Calculated properties

Formula & Space group & expt. & Method & Volume [Å³/atom] \\
\hline
ordered In0.5Al0.5N & P3m1, #156 & - & DFT (r2SCAN) & 13 \\
cubic calcium difluoride & - & volume = 13.50 Å³/atom (100 K, diffraction) & WC & 13 \\